formula; symmetry; case; functional; remark; result; observed
CdZn3O4; P3m1; -; DFT-HSE06; -; lattice contribution to the thermal conductivity at room temperature, maximum over all directions (Boltzmann transport, HSE06) 19.50 W/m·K; -
β-distrontium silicate; P2_1/c; temperature: 300; DFT-HSE06; -; "lattice contribution to the thermal conductivity at room temperature, maximum over all directions (Boltzmann transport, HSE06) 2.04 W/m·K; average isotopically pure lattice thermal conductivity at room temperature (BTE, HSE06) 1.66 W/m·K; 4-phonon scattering normalised by total scattering for heat-transporting modes at room temperature (phonon Boltzmann equation, HSE06 hybrid DFT) 11.9 %; thermal-conductivity-weighted median phonon mean free path at room temperature from HSE06 BTE calculations 12.6 nm; lattice thermal conductivity κa at room temperature (Boltzmann transport, HSE06 hybrid functional) 1.52 W/m·K; κph,b (300 K, HSE06 BTE) 2.04 W/m·K"; -
Mg3IrO6; R-3; temperature: 300; DFT-HSE06; without scattering by spins; "lattice contribution to the thermal conductivity at room temperature, maximum over all directions (Boltzmann transport, HSE06) 4.38 W/m·K; average isotopically pure lattice thermal conductivity at room temperature (BTE, HSE06) 4.32 W/m·K; lattice thermal conductivity κa at room temperature (Boltzmann transport, HSE06 hybrid functional) 4.38 W/m·K; κph,b (300 K, HSE06 BTE) 4.38 W/m·K; lattice thermal conductivity along the c axis at room temperature (BTE, HSE06) 4.16 W/m·K"; -
La3YO6; Ia-3; temperature: 300; DFT-HSE06; -; "lattice contribution to the thermal conductivity at room temperature, maximum over all directions (Boltzmann transport, HSE06) 6.23 W/m·K; average isotopically pure lattice thermal conductivity at room temperature (BTE, HSE06) 6.23 W/m·K; 4-phonon scattering normalised by total scattering for heat-transporting modes at room temperature (phonon Boltzmann equation, HSE06 hybrid DFT) 2.5 %; thermal-conductivity-weighted median phonon mean free path at room temperature from HSE06 BTE calculations 81.4 nm; lattice thermal conductivity κa at room temperature (Boltzmann transport, HSE06 hybrid functional) 6.23 W/m·K; κph,b (300 K, HSE06 BTE) 6.23 W/m·K"; -
NiMnSb2O6; C2/c; temperature: 300; DFT-HSE06; without scattering by spins; "lattice contribution to the thermal conductivity at room temperature, maximum over all directions (Boltzmann transport, HSE06) 5.48 W/m·K; average isotopically pure lattice thermal conductivity at room temperature (BTE, HSE06) 4.16 W/m·K; lattice thermal conductivity κa at room temperature (Boltzmann transport, HSE06 hybrid functional) 3.82 W/m·K; κph,b (300 K, HSE06 BTE) 3.35 W/m·K; lattice thermal conductivity along the c axis at room temperature (BTE, HSE06) 5.48 W/m·K"; -
calcium metavanadate; C2/m; temperature: 300; DFT-HSE06; -; "lattice contribution to the thermal conductivity at room temperature, maximum over all directions (Boltzmann transport, HSE06) 5.88 W/m·K; average isotopically pure lattice thermal conductivity at room temperature (BTE, HSE06) 3.58 W/m·K; 4-phonon scattering normalised by total scattering for heat-transporting modes at room temperature (phonon Boltzmann equation, HSE06 hybrid DFT) 28.7 %; thermal-conductivity-weighted median phonon mean free path at room temperature from HSE06 BTE calculations 4.5 nm; lattice thermal conductivity κa at room temperature (Boltzmann transport, HSE06 hybrid functional) 1.99 W/m·K; κph,b (300 K, HSE06 BTE) 5.88 W/m·K"; -
GaAl2N3; Cm; -; DFT-HSE06; -; "lattice contribution to the thermal conductivity at room temperature, maximum over all directions (Boltzmann transport, HSE06) 155.00 W/m·K; fraction of bulk lattice thermal conductivity retained at a grain size of 50 nm at room temperature (HSE06) 19 %"; -
monoclinic diterbium trioxide; -; -; DFT-HSE06; -; "lattice contribution to the thermal conductivity at room temperature, maximum over all directions (Boltzmann transport, HSE06) 4.01 W/m·K; increase in lattice thermal conductivity on isotopic purification at room temperature (HSE06) 0 %"; -
PbGa4O8; C2/m; -; DFT-HSE06; -; lattice contribution to the thermal conductivity at room temperature, maximum over all directions (Boltzmann transport, HSE06) 12.62 W/m·K; -
wurtzite beryllium monoxide; P6_3mc; -; DFT-HSE06; -; "lattice contribution to the thermal conductivity at room temperature, maximum over all directions (Boltzmann transport, HSE06) 390.34 W/m·K; increase in lattice thermal conductivity on isotopic purification at room temperature (HSE06) 1.9 %"; -
ScSbS3; P2_1/m; temperature: 300; HSE06+D3; -; "lattice contribution to the thermal conductivity at room temperature, maximum over all directions (Boltzmann transport, HSE06) 10.05 W/m·K; average isotopically pure lattice thermal conductivity at room temperature (BTE, HSE06) 6.01 W/m·K; 4-phonon scattering normalised by total scattering for heat-transporting modes at room temperature (phonon Boltzmann equation, HSE06 hybrid DFT) 3.8 %; thermal-conductivity-weighted median phonon mean free path at room temperature from HSE06 BTE calculations 63.5 nm; lattice thermal conductivity κa at room temperature (Boltzmann transport, HSE06 hybrid functional) 6.03 W/m·K; κph,b (300 K, HSE06 BTE) 10.05 W/m·K"; -
AgCdGaTe3; C222; temperature: 300; DFT-HSE06; -; "lattice contribution to the thermal conductivity at room temperature, maximum over all directions (Boltzmann transport, HSE06) 2.24 W/m·K; average isotopically pure lattice thermal conductivity at room temperature (BTE, HSE06) 2.11 W/m·K; 4-phonon scattering normalised by total scattering for heat-transporting modes at room temperature (phonon Boltzmann equation, HSE06 hybrid DFT) 19.4 %; thermal-conductivity-weighted median phonon mean free path at room temperature from HSE06 BTE calculations 98.2 nm; lattice thermal conductivity κa at room temperature (Boltzmann transport, HSE06 hybrid functional) 2.24 W/m·K; κph,b (300 K, HSE06 BTE) 1.94 W/m·K"; -
LaSF; P4/nmm; -; DFT-HSE06; -; lattice contribution to the thermal conductivity at room temperature, maximum over all directions (Boltzmann transport, HSE06) 4.18 W/m·K; -
AgZn2GaS4; I-42m; -; DFT-HSE06; -; lattice contribution to the thermal conductivity at room temperature, maximum over all directions (Boltzmann transport, HSE06) 5.88 W/m·K; -
CaAlO(BO3); Ccc2; -; DFT-HSE06; -; lattice contribution to the thermal conductivity at room temperature, maximum over all directions (Boltzmann transport, HSE06) 4.56 W/m·K; -
scheelite-type CaMoO4; I41/a; temperature: 300; DFT-HSE06; -; "lattice contribution to the thermal conductivity at room temperature, maximum over all directions (Boltzmann transport, HSE06) 3.01 W/m·K; average isotopically pure lattice thermal conductivity at room temperature (BTE, HSE06) 2.94 W/m·K; 4-phonon scattering normalised by total scattering for heat-transporting modes at room temperature (phonon Boltzmann equation, HSE06 hybrid DFT) 7.5 %; thermal-conductivity-weighted median phonon mean free path at room temperature from HSE06 BTE calculations 9.3 nm; lattice thermal conductivity κa at room temperature (Boltzmann transport, HSE06 hybrid functional) 3.01 W/m·K; κph,b (300 K, HSE06 BTE) 3.01 W/m·K"; thermal conductivity = 3.95 W/(m K) (in the basal plane, 295 K, quoted from Flournoy and Brixner 1965)
orthorhombic perovskite scandium chromite; -; temperature: 300; DFT-HSE06; without scattering by spins; "lattice contribution to the thermal conductivity at room temperature, maximum over all directions (Boltzmann transport, HSE06) 6.60 W/m·K; average isotopically pure lattice thermal conductivity at room temperature (BTE, HSE06) 5.73 W/m·K; lattice thermal conductivity κa at room temperature (Boltzmann transport, HSE06 hybrid functional) 6.60 W/m·K; κph,b (300 K, HSE06 BTE) 5.38 W/m·K; lattice thermal conductivity along the c axis at room temperature (BTE, HSE06) 5.10 W/m·K"; -
Cd2GeO4; Imma; -; DFT-HSE06; -; lattice contribution to the thermal conductivity at room temperature, maximum over all directions (Boltzmann transport, HSE06) 6.51 W/m·K; -
Li2BaMg(PO4)2; P-3; -; DFT-HSE06; -; lattice contribution to the thermal conductivity at room temperature, maximum over all directions (Boltzmann transport, HSE06) 2.73 W/m·K; -
Rb2HfSi3O9; P63/m; -; DFT-HSE06; -; lattice contribution to the thermal conductivity at room temperature, maximum over all directions (Boltzmann transport, HSE06) 1.89 W/m·K; -
Gd2S3-type scandium(III) oxide; Pnma; -; DFT-HSE06; -; lattice contribution to the thermal conductivity at room temperature, maximum over all directions (Boltzmann transport, HSE06) 9.90 W/m·K; -
MgCdSe2; Pmn2_1; temperature: 300; DFT-HSE06; -; "lattice contribution to the thermal conductivity at room temperature, maximum over all directions (Boltzmann transport, HSE06) 7.11 W/m·K; average isotopically pure lattice thermal conductivity at room temperature (BTE, HSE06) 6.43 W/m·K; 4-phonon scattering normalised by total scattering for heat-transporting modes at room temperature (phonon Boltzmann equation, HSE06 hybrid DFT) 15.0 %; thermal-conductivity-weighted median phonon mean free path at room temperature from HSE06 BTE calculations 140.1 nm; lattice thermal conductivity κa at room temperature (Boltzmann transport, HSE06 hybrid functional) 7.11 W/m·K; κph,b (300 K, HSE06 BTE) 5.19 W/m·K"; -
Ga4GeSb2Te; I-42m; temperature: 300; DFT-HSE06; -; "lattice contribution to the thermal conductivity at room temperature, maximum over all directions (Boltzmann transport, HSE06) 13.50 W/m·K; average isotopically pure lattice thermal conductivity at room temperature (BTE, HSE06) 13.30 W/m·K; 4-phonon scattering normalised by total scattering for heat-transporting modes at room temperature (phonon Boltzmann equation, HSE06 hybrid DFT) 10.4 %; thermal-conductivity-weighted median phonon mean free path at room temperature from HSE06 BTE calculations 129.7 nm; lattice thermal conductivity κa at room temperature (Boltzmann transport, HSE06 hybrid functional) 13.50 W/m·K; κph,b (300 K, HSE06 BTE) 13.50 W/m·K"; -
NiAs-type MgTe; P63/mmc; temperature: 300; DFT-HSE06; -; "lattice contribution to the thermal conductivity at room temperature, maximum over all directions (Boltzmann transport, HSE06) 3.28 W/m·K; average isotopically pure lattice thermal conductivity at room temperature (BTE, HSE06) 2.57 W/m·K; 4-phonon scattering normalised by total scattering for heat-transporting modes at room temperature (phonon Boltzmann equation, HSE06 hybrid DFT) 8.6 %; thermal-conductivity-weighted median phonon mean free path at room temperature from HSE06 BTE calculations 11.9 nm; lattice thermal conductivity κa at room temperature (Boltzmann transport, HSE06 hybrid functional) 2.17 W/m·K; κph,b (300 K, HSE06 BTE) 2.17 W/m·K"; -
titanium trisulphide; P2_1/m; temperature: 300; HSE06+D3; -; "lattice contribution to the thermal conductivity at room temperature, maximum over all directions (Boltzmann transport, HSE06) 19.46 W/m·K; average isotopically pure lattice thermal conductivity at room temperature (BTE, HSE06) 11.11 W/m·K; 4-phonon scattering normalised by total scattering for heat-transporting modes at room temperature (phonon Boltzmann equation, HSE06 hybrid DFT) 11.1 %; thermal-conductivity-weighted median phonon mean free path at room temperature from HSE06 BTE calculations 33.5 nm; lattice thermal conductivity κa at room temperature (Boltzmann transport, HSE06 hybrid functional) 11.24 W/m·K; κph,b (300 K, HSE06 BTE) 19.46 W/m·K"; thermal conductivity = 3.5 W/(m K) (polycrystal, 95% dense, laser flash diffusivity from 323 K)
magnesium orthovanadate; Cmce; temperature: 300; DFT-HSE06; -; "lattice contribution to the thermal conductivity at room temperature, maximum over all directions (Boltzmann transport, HSE06) 8.71 W/m·K; average isotopically pure lattice thermal conductivity at room temperature (BTE, HSE06) 7.78 W/m·K; 4-phonon scattering normalised by total scattering for heat-transporting modes at room temperature (phonon Boltzmann equation, HSE06 hybrid DFT) 3.9 %; thermal-conductivity-weighted median phonon mean free path at room temperature from HSE06 BTE calculations 40.5 nm; lattice thermal conductivity κa at room temperature (Boltzmann transport, HSE06 hybrid functional) 7.21 W/m·K; κph,b (300 K, HSE06 BTE) 7.33 W/m·K"; -
rhombohedral Bi2Se3; R-3m; temperature: 300; HSE06+D3; -; "lattice contribution to the thermal conductivity at room temperature, maximum over all directions (Boltzmann transport, HSE06) 3.03 W/m·K; average isotopically pure lattice thermal conductivity at room temperature (BTE, HSE06) 2.48 W/m·K; 4-phonon scattering normalised by total scattering for heat-transporting modes at room temperature (phonon Boltzmann equation, HSE06 hybrid DFT) 6.0 %; thermal-conductivity-weighted median phonon mean free path at room temperature from HSE06 BTE calculations 27.9 nm; lattice thermal conductivity κa at room temperature (Boltzmann transport, HSE06 hybrid functional) 3.03 W/m·K; κph,b (300 K, HSE06 BTE) 3.03 W/m·K"; thermal conductivity = 2.5 W/(m K) (in the basal plane, 300 K)
HgGa4P4Se; R3m; -; DFT-HSE06; -; lattice contribution to the thermal conductivity at room temperature, maximum over all directions (Boltzmann transport, HSE06) 7.93 W/m·K; -
Mg2HgZnS4; I-42m; temperature: 300; DFT-HSE06; -; "lattice contribution to the thermal conductivity at room temperature, maximum over all directions (Boltzmann transport, HSE06) 5.55 W/m·K; average isotopically pure lattice thermal conductivity at room temperature (BTE, HSE06) 5.03 W/m·K; 4-phonon scattering normalised by total scattering for heat-transporting modes at room temperature (phonon Boltzmann equation, HSE06 hybrid DFT) 21.0 %; thermal-conductivity-weighted median phonon mean free path at room temperature from HSE06 BTE calculations 90.7 nm; lattice thermal conductivity κa at room temperature (Boltzmann transport, HSE06 hybrid functional) 5.55 W/m·K; κph,b (300 K, HSE06 BTE) 5.55 W/m·K"; -
double perovskite Sr2NdBiO6; -; -; DFT-HSE06; -; lattice contribution to the thermal conductivity at room temperature, maximum over all directions (Boltzmann transport, HSE06) 2.55 W/m·K; -
silver gallium ditelluride; I-42d; temperature: 300; DFT-HSE06; -; "lattice contribution to the thermal conductivity at room temperature, maximum over all directions (Boltzmann transport, HSE06) 2.08 W/m·K; average isotopically pure lattice thermal conductivity at room temperature (BTE, HSE06) 2.09 W/m·K; 4-phonon scattering normalised by total scattering for heat-transporting modes at room temperature (phonon Boltzmann equation, HSE06 hybrid DFT) 21.7 %; thermal-conductivity-weighted median phonon mean free path at room temperature from HSE06 BTE calculations 98.5 nm; lattice thermal conductivity κa at room temperature (Boltzmann transport, HSE06 hybrid functional) 2.08 W/m·K; κph,b (300 K, HSE06 BTE) 2.08 W/m·K"; thermal conductivity = 1.94 W/(m K) (polycrystal, 295 K, laser flash)
SrCu2GeS4; P3_221; -; DFT-HSE06; -; lattice contribution to the thermal conductivity at room temperature, maximum over all directions (Boltzmann transport, HSE06) 1.38 W/m·K; -